Computed values

compound & space group & case & lab value & theory & remark & result \\
\hline
vanadium manganese nitride VMnN & I4$_1$md, tetragonal & (110) surface, film thickness 5.6 Å & - & GGA-PBE & - & net moment 0.4 μB per atom \\
magnesium copper arsenide MgCuAs & P4/nmm, tetragonal & tellurium replacing arsenic, substitution level 1/8 & - & PBE+D3(BJ) & - & density of states within about 0.4 eV of the Fermi level 0.120 states/eV per atom \\
indium aluminum phosphide InAl$_2$P$_3$ & Cm, monoclinic & - & - & HSE & - & theoretical widest gap near the Fermi level 2.651 eV; theoretical gap between filled and empty levels 2.651 eV \\
intermetallic TiCu & P$\bar{6}$m2, hexagonal & (11$\bar{2}$0) surface, film thickness 6.6 Å & - & GGA-PBEsol & - & mean distance to the nearest neighbour 2.535 Å; distance between the film's outermost nuclei 5.340 Å; shortest distance between two atoms 2.507 Å \\
Al4Sb3As & P-43m & - & - & r2SCANh & - & theoretical band gap 1.6 eV \\
CsCl-type AlRh & - & (110) surface, film thickness 6.4 Å & - & MACE-MPA-0 (machine-learned potential) & - & surface energy 1.9 J/m² \\
Sn2SiGeO8 & Immm & - & - & GGA-PBEsol & - & hole mass (harmonic mean over directions) 1.322 m_e \\
titanium tungsten silicide Ti$_3$WSi$_8$ & C2, monoclinic & indium replacing silicon (next to 2 Si and 4 Ti), substitution level 1/24 & - & GGA-PBE & - & density of states within about 0.4 eV of the Fermi level 0.387 states/eV per atom \\
titanium molybdenum silicide TiMoSi$_2$ & Imm2, orthorhombic & (100) surface, film thickness 9.2 Å & - & DFT-LDA & doubtful: it includes the strain energy of another functional's geometry & surface energy 2.4 J/m² \\
In$_6$As$_3$SbP$_2$ & P31m, trigonal & - & - & PET-OMAD-S+D3(BJ) (machine-learned potential) & - & volume 27 Å³ per atom \\
ordered GaP$_{0.5}$As$_{0.5}$ & C2/m, monoclinic & (100) surface, film thickness 13.1 Å & bulk GaP0.5As0.5 (alloy, F-43m): band gap = 2.0 eV (300 K) & HSE06@PBE & - & theoretical band gap 0.7 eV \\
4H-ZnS & P63mc & Cu substituting for Zn (site 2 of 2), under +1.6% of biaxial strain in the (0001) plane, 1 in 16 & - & MACE-MPA-0 (machine-learned potential) & - & substitution energy 1.5 eV \\